| Formula | Space group | Case | Theory | Volume per atom [Å3/atom] | experiment |
|---|---|---|---|---|---|
| ordered Si₀.₁₂₅Ge₀.₈₇₅ | P-4m2, #115 | uniaxially strained by -1.5% along [001] | MACE-MPA-0 (machine-learned potential) | 22.8 | - |
| BaNiO3 | P63mc | -1% biaxial strain in the (10-10) plane | r2SCAN | 13.0 | unstrained BaNiO3 (P63mc): volume 13.20 Å³/atom (diffraction) |
| Sr₂LaFe₃O₉ | P-3m1, #164 | (0001)-plane biaxial strain: -0.5% | SevenNet-l3i5 (machine-learned potential) | 11.9 | - |
| Yb2O2Se | P-3m1 | at 3 GPa | PET-OMat-S (machine-learned potential) | 16.1 | Yb2O2Se (P-3m1) at ambient pressure: volume 16.41 Å³/atom (diffraction) |
| ScZr3Co8 | R3m | - | r2SCAN | 13.2 | - |
| In₃AlGaPAs₄ | C2, #5 | (100)-plane biaxial strain: -4.5% | r2SCAN | 24.3 | - |
| HfSnPtSe₆ | R3, #146 | under an applied pressure of 4 GPa | rev-vdW-DF2 | 22.4 | - |
| gamma-copper(I) chloride | - | - | PET-MAD-S 1.6 (machine-learned potential) | 19.1 | volume 19.90 Å³/atom (diffraction) |